First-principles data

Calculations on TiAg (R-3m) with r²SCAN-L yield a heat of formation of 0.21 eV atom⁻¹. Experimentally, TiAg (P4/nmm) has a formation enthalpy of -3.199 kJ/mol (powder, direct synthesis calorimetry).

With HSE06, we obtain for PtI2Br (C2/c) (biaxial ε∥ = +1%, (001) plane) a calculated minimum direct band gap of 1.073 eV.